Computed values

Experimentally, unstrained K2ReBr6 (Fm-3m) has a volume of 31.65 Å³/atom (diffraction). With PBE, we obtain for cubic K2ReBr6 (space group Fm-3m) (+1% biaxial strain in the (111) plane) (remark: not the ground state) a volume per atom of 34.0 Å³ per atom. Calculations on tetragonal BaSrTi2O6 (space group P4mm) with PBE yield a volume per atom of 12.9 Å³ per atom. Calculations on trigonal Si3C2Ge (space group P3m1) (at 20 GPa) with GFN1-xTB (tight binding) yield a volume per atom of 13.0 Å³ per atom. With r2SCAN, we obtain for trigonal MgCd2ZnS4 (space group P3m1) (-1% uniaxial strain along [1-100]) a harmonic mean of the directional hole effective masses of 0.537 m_e, a strain energy of 0.462 meV per atom and a σ_uniaxial (tensile > 0) of -0.559 GPa. With GFN1-xTB (tight binding), we obtain for monoclinic Pb8SeTe7 (space group C2/m) (+1.6% uniaxial strain along [010]) a strain energy of 1.260 meV per atom and a σ_uniaxial (tensile > 0) of 0.862 GPa. Calculations on alpha-Ti3C2Si (+1.5% biaxial strain in the (11-20) plane) with PET-MAD-S 1.6 (machine-learned potential) yield a strain energy of 6.067 meV per atom and a mean in-plane stress σ_∥ (positive = tensile) of 5.278 GPa. Calculations on tetragonal V2MoSe6 (space group P4_2/mnm) with PBEsol yield a volume per atom of 20.0 Å³ per atom. In the lab, unstrained Ge (diamond type, Fd-3m) shows a density of 5.35 g/cm³. Calculations on R8 Ge (+3% biaxial strain in the (0001) plane) with PBE yield a unit cell dimension a of 10.32 Å, a lattice parameter c of 5.866 Å, a crystal density of 5.348 g/cm³, an average nearest-neighbor distance ⟨d_NN⟩ of 2.537 Å, a distance from germanium to the closest atom in its first coordination shell of 2.521 Å and a first-shell Ge bond distance (max.) of 2.588 Å. With PBE, we obtain for tetragonal SrPbHf2O6 (space group P4/mmm) a crystal density of 8.643 g/cm³, an average nearest-neighbor distance ⟨d_NN⟩ of 2.246 Å, a unit cell dimension a of 4.156 Å, a lattice parameter c of 8.317 Å and a mean bond length between the Hf site and its 6 nearest neighbours of 2.079 Å. Calculations on L12 FeCu3 with optB88-vdW (remark: not the ground state; without LO-TO splitting) yield a highest phonon wavenumber at q = 0 (without LO–TO splitting) of 240 cm⁻¹. With LDA, we obtain for GeSc2SeTe3 (space group Imm2) (+1.5% uniaxial strain along [010]) a first-shell Ge bond distance (max.) of 3.051 Å and an average transverse strain of -0.155 %. With r2SCAN+rVV10, we obtain for monoclinic WReSe4 (space group P2_1/m) a near-Fermi-level density of states (DOS, window half-width ≈ 0.4 eV) of 0.289 states/eV per atom. Calculations on monoclinic Y2TaNbO8 (space group P2) (+3% uniaxial strain along [010]) with PBE yield an average electron effective mass of 3.28 m_e. With PBE, we obtain for orthorhombic Ti2CSi (space group Pmmn) (at 12 GPa) a near-Fermi-level density of states (DOS, window half-width ≈ 0.2 eV) of 0.358 states/eV per atom. Calculations on MgO (space group Fm-3m) (+4.5% biaxial strain in the (111) plane, other dimensions held) with PBE yield a strain energy of 42.90 meV per atom and a mean in-plane stress σ_∥ (positive = tensile) of 14.46 GPa. Calculations on monoclinic Sc2TaNbO8 (space group P2) with SevenNet-0 (machine-learned potential) yield a volume per atom of 12.0 Å³ per atom. Calculations on orthorhombic Ga2TeS (space group Ima2) (-1.5% biaxial strain in the (001) plane) with PBE yield a unit cell dimension a of 6.248 Å, a unit cell dimension b of 7.482 Å, a lattice parameter c of 9.029 Å, a crystal density of 4.707 g/cm³, an average nearest-neighbor distance ⟨d_NN⟩ of 2.596 Å and a distance from sulfur to the closest atom in its first coordination shell of 2.331 Å. With WC, we obtain for cubic LiC (space group Fm-3m) (remark: doubtful: it includes the strain energy of another functional's geometry) a relative total energy (Immm phase taken as zero) of 1946 meV per atom. Calculations on Fe2PtNi (space group Cmmm) (-3% biaxial strain in the (010) plane) with PBEsol yield a first-shell Fe bond distance (max.) of 2.584 Å and an out-of-plane strain ε_⊥ for the (010) orientation of 2.873 %. With PBEsol, we obtain for trigonal CdHgS2 (space group P3m1) (+2% uniaxial strain along [0001]) (remark: without LO-TO splitting) a highest phonon wavenumber at q = 0 (without LO–TO splitting) of 287 cm⁻¹. With HSE06@PBE, we obtain for rhombohedral GaAlAsSb (space group R3m) (-3% biaxial strain in the (0001) plane) a calculated bandgap of 0.69 eV. With WC, we obtain for LaMg2 (space group P63/mmc) a near-Fermi-level density of states (DOS, window half-width ≈ 0.4 eV) of 1.097 states/eV per atom. With PBE, we obtain for trigonal CdZnS2 (space group P3m1) a harmonic mean of the directional hole effective masses of 0.492 m_e. Calculations on trigonal Nb3Mo3CN5 (space group P3m1) with AM05 yield a net spin moment of 0.00 μB per atom. Calculations on hexagonal TaReS4 (space group P-6m2) (at 2 GPa) with rev-vdW-DF2 yield a volume per atom of 17.8 Å³ per atom. With PBEsol+D3(BJ), we obtain for orthorhombic Al2Se2ClBr (space group Pmm2) a ΔE_f of -1.11 eV atom⁻¹. With PBE, we obtain for Ga3Sb2P5 (space group R3m) a ΔE_f of -0.14 eV atom⁻¹. Calculations on tetragonal Y3Si6N11 (space group P4bm) (-0.75% biaxial strain in the (110) plane) with GFN1-xTB (tight binding) (remark: doubtful) yield a harmonic mean of the directional hole effective masses of 4.358 m_e. Calculations on trigonal MoSeTe (space group P3m1) (+0.75% biaxial strain in the (0001) plane) with LDA yield a calculated minimum direct energy gap of 0.649 eV. Calculations on tetragonal HfZrN2 (space group P4/mmm) (+1.6% biaxial strain in the (001) plane) with PBEsol yield a volume per atom of 11.9 Å³ per atom. Measurements on HfN (Fm-3m) find a bulk modulus of 306 GPa (rock salt). With r2SCAN+rVV10, we obtain for B1 HfN a bulk elastic modulus of 297 GPa. With PET-OMat-S (machine-learned potential), we obtain for Hf3Ni4 (space group R-3) a minimum optical phonon frequency ω_min at the Γ point (imaginary modes negative) of 56.77 cm⁻¹.